Compound; Space group; System; Method; Remark; Maximum zone-center phonon frequency (no LO-TO splitting) [cm⁻¹]; measured
PtTeBr2; P21/m, #11; -; r2SCAN+rVV10; without LO-TO splitting; 221; -
rhombohedral aluminum carbide; -; [0001]–[11-20] shear strain: +3.6%; hybrid DFT (HSE06); without LO-TO splitting; 889; Al4C3 (R-3m): highest zone-centre phonon = 864 cm⁻¹ (the highest of six Raman-active modes, at room temperature, by Raman spectroscopy, on a powder)
CrSbF6; R-3, #148; -; PBEsol0; without LO-TO splitting; 607; -
Ag3Al; P-6m2, #187; -; DFT (r2SCAN); without LO-TO splitting; 283; -